* orthorhombic silver copper sulfide (#63), +2.4% uniaxial strain along [100], other dimensions held: HSEsol calculated smallest direct gap 1.263 eV; vs experimental value: unstrained AgCuS (room-temperature orthorhombic (beta), Cmc21): band gap = 1.25 eV (powder, 300 K, diffuse reflectance)
* rhombohedral ordered AlSb₀.₅As₀.₅ (#160): GW (G0W0 from PBE) calculated smallest direct gap 1.214 eV